At the GGA-PBEsol level, Hf2PdSi2 (Immm) (remark: without LO-TO splitting) shows a top zone-centre optical mode of 465 cm^-1.
At the r²SCAN+rVV10 level, Ti2SSeTe2 (P3m1) (remark: without LO-TO splitting) shows a top zone-centre optical mode of 342 cm^-1.
According to MACE-MPA-0 (machine-learned potential), ZnMg4Se2Te3 (I-4m2) (remark: without LO-TO splitting) has a top zone-centre optical mode of 282 cm^-1.
At the GGA-PBEsol level, Ba4ZnIn (P4/mmm) (remark: without LO-TO splitting) shows a top zone-centre optical mode of 101 cm^-1.
At the r2SCAN meta-GGA level, Ga2AlBSb4 (P3m1) (remark: without LO-TO splitting) shows a top zone-centre optical mode of 527 cm^-1.
According to PET-OMat-S (machine-learned potential), Ti2RhNi (P4/mmm) (remark: without LO-TO splitting) has a top zone-centre optical mode of 287 cm^-1.
According to PET-OMat-S (machine-learned potential), Lu3HfPd4 (Cm) (+0.8% uniaxial strain along [001]) (remark: without LO-TO splitting) has a top zone-centre optical mode of 153 cm^-1.
At the GGA-PBEsol level, InAlBSb3 (Pmn21) (remark: without LO-TO splitting) shows a top zone-centre optical mode of 526 cm^-1.
According to HSE06 hybrid DFT, VIr5 (P4/mmm) (on the lattice of VPt5) (remark: without LO-TO splitting) has a top zone-centre optical mode of 228 cm^-1.
According to MACE-MPA-0 (machine-learned potential), In2SnGeS4 (P2/m) (remark: without LO-TO splitting) has a top zone-centre optical mode of 203 cm^-1.
According to r2SCAN meta-GGA, PdAu7 (Fm-3m) (remark: without LO-TO splitting) has a top zone-centre optical mode of 156 cm^-1.
According to EAM (force field), χ-WCo3 (-3% biaxial strain in the (10-10) plane) (remark: without LO-TO splitting) has a top zone-centre optical mode of 318 cm^-1.
According to rev-vdW-DF2, hcp Ru (P63/mmc) (+2% uniaxial strain along [1-100]) (remark: without LO-TO splitting) has a top zone-centre optical mode of 260 cm^-1.
At the HSE06 hybrid DFT level, TaNi5 (P-62m) (remark: without LO-TO splitting) shows a top zone-centre optical mode of 292 cm^-1.
According to r²SCAN+rVV10, SnPtS3Se (Cm) (remark: without LO-TO splitting) has a top zone-centre optical mode of 333 cm^-1.
At the GGA-PBEsol level, Ti2Ag2NiCuZn2 (P-4m2) (remark: without LO-TO splitting) shows a top zone-centre optical mode of 263 cm^-1.
At the r2SCAN meta-GGA level, GaAl3N4 (P-4m2) (remark: without LO-TO splitting) shows a top zone-centre optical mode of 838 cm^-1.
At the MACE-MPA-0 (machine-learned potential) level, Zn6ZrO8 (Fm-3m) (remark: without LO-TO splitting) shows a top zone-centre optical mode of 605 cm^-1.
According to Tersoff (force field), Si7C (Amm2) (+1.12% shear strain between [100] and [001]) (remark: without LO-TO splitting) has a top zone-centre optical mode of 791 cm^-1.
At the r2SCAN meta-GGA level, zinc-blende BN (+1% biaxial strain in the (111) plane) (remark: without LO-TO splitting) shows a top zone-centre optical mode of 1041 cm^-1. In the lab, unstrained BN (zinc blende, F-43m) shows a highest zone-centre phonon of 1055 cm⁻¹ (UV Raman).
At the GGA-PBEsol level, rhombohedral V2O3 (+2.4% uniaxial strain along [0001]) (remark: doubtful; without LO-TO splitting) shows a top zone-centre optical mode of 616 cm^-1.
At the PET-OMat-S (machine-learned potential) level, LaLuS2 (R3m) (remark: without LO-TO splitting) shows a top zone-centre optical mode of 297 cm^-1.
At the GGA-PBEsol level, MgCd2S3 (P-3m1) (remark: without LO-TO splitting) shows a top zone-centre optical mode of 315 cm^-1.
According to r2SCAN meta-GGA, SnGe (Imm2) (remark: without LO-TO splitting) has a top zone-centre optical mode of 265 cm^-1.
According to r2SCAN meta-GGA, SrRhSi (P4/nmm) (remark: without LO-TO splitting) has a top zone-centre optical mode of 359 cm^-1.
According to SevenNet-0 (machine-learned potential), Zr2ZnAl (Pmmm) (remark: without LO-TO splitting) has a top zone-centre optical mode of 234 cm^-1.
At the HSE06 hybrid DFT level, CsI2 (C2/m) (remark: without LO-TO splitting) shows a top zone-centre optical mode of 170 cm^-1.
At the GGA-PBEsol level, TaFePtPd (I-4m2) (-2% biaxial strain in the (001) plane) (remark: without LO-TO splitting) shows a top zone-centre optical mode of 188 cm^-1.
At the GGA-PBEsol level, Al4AsSbBi2 (P2/m) (at 1.5 GPa) (remark: without LO-TO splitting) shows a top zone-centre optical mode of 278 cm^-1.
According to GGA-PBEsol, Y3SiC (Pm-3m) (remark: without LO-TO splitting) has a top zone-centre optical mode of 460 cm^-1.
According to PET-OMAD-S (machine-learned potential), LuBiO2S (P3m1) (remark: without LO-TO splitting) has a top zone-centre optical mode of 403 cm^-1.
According to PET-MAD-S 1.6 (machine-learned potential), Cu2GaAlS3Se (P1) (on the lattice of Cu2InAlS3Se) (remark: without LO-TO splitting) has a top zone-centre optical mode of 381 cm^-1.